{"compound": "Cu2S2SeSi", "space_group": "Imm2", "method": "r2SCAN meta-GGA", "m_e* [m0]": 0.33}
{"compound": "wolframite-type MgWO4", "space_group": "P2/c", "experiment": "a = 4.688 Å (single crystal, 293 K, single-crystal X-ray diffraction, on the paper's own axes)", "method": "r2SCAN meta-GGA", "lattice constant a [angstrom]": 4.685, "cell parameter along the b axis [angstrom]": 5.686, "unit-cell edge length c [angstrom]": 4.923}
{"compound": "Ir3Y2Zn", "space_group": "R-3m", "system": "Rh_Ir, substitution level 1/12", "method": "optB88-vdW", "average DOS within approximately ±0.4 eV of the Fermi level [states/eV per atom]": 0.686}
{"compound": "V3PO7", "space_group": "R3m", "system": "(11-20) surface, 12.0 Å film", "method": "DFT (PBEsol)", "ionization potential (IP) [eV]": 4.1}
{"compound": "InNiY2", "system": "slab cut parallel to the (110) plane, thickness t ≈ 7 Å (ordered-cell indices), Al substitution at the outermost In sites", "method": "DFT (PBEsol)", "mean NN distance [angstrom]": 2.893, "thickness between the outermost atoms [angstrom]": 4.824, "nearest-neighbour distance from a substitution site to the rest of the slab [angstrom]": 3.105}
{"compound": "Ag2LaMg", "space_group": "P6_3/mmc", "system": "In_Ag, substitution level 1/16", "method": "PET-OMAD-S (machine-learned potential)", "ΔE_sub [eV]": -0.5}
{"compound": "Se3SiY4", "space_group": "I4/mmm", "method": "OFR2", "average DOS within approximately ±0.4 eV of the Fermi level [states/eV per atom]": 0.348}
{"compound": "(110)-oriented AgLa2Mg4Pt surface", "space_group": "Amm2", "system": "t_film = 9.7 Å", "method": "r2SCAN meta-GGA", "average DOS within approximately ±0.2 eV of the Fermi level [states/eV per atom]": 0.714}
{"compound": "Co2CsSe2", "space_group": "I4/mmm", "system": "I_Se, substitution level 1/10", "method": "HSE06 hybrid DFT", "average DOS within approximately ±0.4 eV of the Fermi level [states/eV per atom]": 0.170, "degree of spin polarisation around E_F [%]": -55.88, "total magnetization of the cell [Bohr magnetons]": 24, "largest single-site spin moment (m_max) [Bohr magnetons]": 2.254}
{"compound": "Nb2PdSi2", "space_group": "P4/mbm", "method": "PET-MAD-S 1.6 (machine-learned potential)", "Voigt–Reuss–Hill shear modulus [GPa]": 87.57, "Young's modulus (Voigt–Reuss–Hill average) [GPa]": 229.2, "elastic constant C11 [GPa]": 284.5, "elastic constant C12 [GPa]": 161.2, "elastic constant C13 [GPa]": 158.8, "elastic constant C33 [GPa]": 268.3}
{"compound": "manganese aluminum", "space_group": "Pm-3m", "system": "W_Al, W doping level: 25%", "method": "PBEsol+DMFT", "remark": "doubtful: the result may owe much to the strain of another method's geometry", "maximum long-time d-shell magnetic moment in the paramagnetic phase [Bohr magnetons]": 1.278, "maximum equal-time d-shell moment [Bohr magnetons]": 2.242}
{"compound": "hexagonal lithium peroxide", "space_group": "P6_3/mmc", "system": "As_O, As doping level: 2.78%", "method": "r2SCAN meta-GGA", "lattice constant a [angstrom]": 3.159, "unit-cell edge length c [angstrom]": 7.717, "mean distance between the dopant and the closest atom [angstrom]": 1.824, "ΔV_atom/V_atom [%]": 4.690}